According to MACE-MPA-0 (machine-learned potential), PbCo₄Fe₂Si [R3̄m] has a lowest optical-branch frequency at the BZ center (negative for an imaginary mode) of 107.9 1/cm. According to PBEsol, BaLiAgGeSe4 [I-4] (+3% uniaxial strain along [001], other dimensions held) (remark: doubtful) has a static relative permittivity of 11.5. At the PBE+D3(BJ) level, PtHfS₂Se₂ [P2/m] shows a calculated E_gap of 0.23 eV. At the SCAN level, PdCu3As2 [P-4m2] (remark: doubtful: it includes the strain energy of another functional's geometry) shows a formation energy from the elements of -0.10 eV atom⁻¹. At the PBEsol level, Ni3AgCuIn [P-6m2] (at 2.5 GPa) shows a mean density of states in a window of roughly ±0.2 eV centred on E_F of 0.636 states/eV per atom. According to PBE, MnN2O6 [Pa-3] (+2% uniaxial strain along [111]) has a net spin moment of 0.56 μB per atom. At the PBEsol level, IrPdGeSi [Pm] shows a crystallographic density D_x of 11.06 g cm⁻³, a ⟨d_NN⟩ of 2.439 angstrom, a unit-cell parameter a of 5.512 angstrom, a b lattice parameter of 3.543 angstrom, a cell parameter along the c axis of 6.140 angstrom and a ∠(a, c) of the conventional cell of 90.10 deg. According to r2SCAN+rVV10, H2TeO4 [P212121] (on the lattice of H2SeO4) has a hole conductivity effective mass (directional harmonic mean) of 6.003 m_e. At the PBEsol level, beta-ThAs₂ shows a mean density of states in a window of roughly ±0.2 eV centred on E_F of 0.363 states/eV per atom, a Voigt–Reuss–Hill shear modulus of 45.48 GPa, a VRH Young's modulus of 118.6 GPa, a single-crystal elastic constant C11 of 173.7 GPa, a single-crystal elastic constant C12 of 83.97 GPa and a single-crystal elastic constant C13 of 67.60 GPa. At the PBEsol level, ilmenite SnMgO₃ (uniaxial strain ∥ [0001]: -0.75%) shows a mean atomic volume of 11.3 Å³ per atom. According to PBE, Sn₂Ni₃PdSi₂ [Pm] has a mean density of states in a window of roughly ±0.2 eV centred on E_F of 0.426 states/eV per atom. At the r2SCAN+D4 level, rhombohedral perovskite GaLaO₃ (uniaxial strain ∥ [0001]: +1.5%) shows an electron effective mass m* of 0.48 m_e. According to PBEsol, Zn₂SSe [R3m] has a calculated direct band gap of 1.423 eV. At the PBE level, CsLiCdF4 [P4/mmm] shows a formation energy from the elements of -2.33 eV atom⁻¹. According to PBE+D2, B2 NiAl [Pm-3m] has a mean density of states in a window of roughly ±0.2 eV centred on E_F of 0.411 states/eV per atom and a mean Fermi speed of 7.397 10⁵ m/s. At the PBE level, antiperovskite GaMn₃C [Pm3̄m] shows a mean density of states in a window of roughly ±0.2 eV centred on E_F of 0.761 states/eV per atom, a spin polarisation in the vicinity of the Fermi level of -40.02 % and a highest spin moment of any atom of 1.218 Bohr magnetons. Measurements on it find an ordered moment of 1.54 μB (powder, for Mn, 150 K, neutron diffraction).